Calculations on Mo$_{2}$SSe$_{3}$ (space group P-3m1) (P-3m1 ordered phase, 20% dissimilar pairs) with PET-OMAD-S+D3(BJ) (machine-learned potential) yield an average volume per atom of 18.0 Å³ per atom.
Calculations on Hf$_{2}$CN (space group C2) ((001) plane strained biaxially by +0.75%) with PET-OMAD-S (machine-learned potential) yield a strain energy per atom of 1.950 meV atom⁻¹ and an average of the two in-plane principal stresses (tension taken as positive) of 3.502 GPa.
Calculations on TiW$_{3}$O$_{8}$ (space group P2/m) with GGA-PBEsol yield a mean W-site bond distance (CN = 6) of 2.013 Å.
With GGA-PBEsol, we obtain for MnFePt$_{6}$ (space group P4/mmm) (+1.5% (100) biaxial strain, out-of-plane dimension fixed) an average nearest-neighbor distance of 2.743 Å, a minimum first-shell distance around Mn of 2.753 Å and a longest Mn bond length in the first coordination shell of 2.791 Å.
Calculations on Nb5C2N3 (space group R-3m) with PET-MAD-S 1.6 (machine-learned potential) yield a formation energy of -0.99 eV/atom.
With PW91, we obtain for ilmenite-type MgSiO$_{3}$ an average volume per atom of 9.1 Å³ per atom. Experimentally, it has a volume of 8.75 Å³/atom (diffraction).
With r²SCAN, we obtain for CsCl-type IrGa a density ρ of 15.65 g cm⁻³, an average nearest-neighbor distance of 2.623 Å, an a of 3.029 Å and a mean Ga-site bond distance (CN = 8) of 2.623 Å. In experiments on it, a = 3.004 Å (CsCl type).
Calculations on CoCuAl3 (space group P3m1) with PET-OMat-S (machine-learned potential) yield an average volume per atom of 14.2 Å³ per atom.
Calculations on BiNbO4 (space group Cmmm) with SevenNet-l3i5 (machine-learned potential) yield a lowest optical-branch frequency at the BZ center (negative for an imaginary mode) of -153.5 cm-1.
Calculations on WSnTe4 (space group P-6m2) with rev-vdW-DF2 yield a lowest optical-branch frequency at the BZ center (negative for an imaginary mode) of 12.61 cm-1.
With DFT-LDA, we obtain for BN (space group P6$_{3}$/mmc) (starting prototype: NiAs) (remark: doubtful: it includes the strain energy of another functional's geometry) an energy difference ΔE with respect to the P-6m2 phase of 1678 meV atom⁻¹.
Calculations on Cd$_{5}$HgTe$_{6}$ (space group P3m1) with Stillinger-Weber (force field) yield a lowest optical-branch frequency at the BZ center (negative for an imaginary mode) of 23.29 cm-1.
Calculations on WMoO6 (space group P4mm) with GGA-PBEsol yield a lowest optical-branch frequency at the BZ center (negative for an imaginary mode) of -410.3 cm-1.
Calculations on Li$_{8}$SnO$_{6}$ (space group P6$_{3}$cm) with PBEsol+U yield an electron band mass of 0.57 m₀.
With GGA-PBEsol, we obtain for MoRu$_{2}$Al (space group Fm-3m) a bulk modulus B of 266 GPa.
With PBE+D3(BJ), we obtain for TiPBr (space group P3m1) ((0001) plane strained biaxially by -1%) (remark: doubtful) a static relative permittivity of 29.0.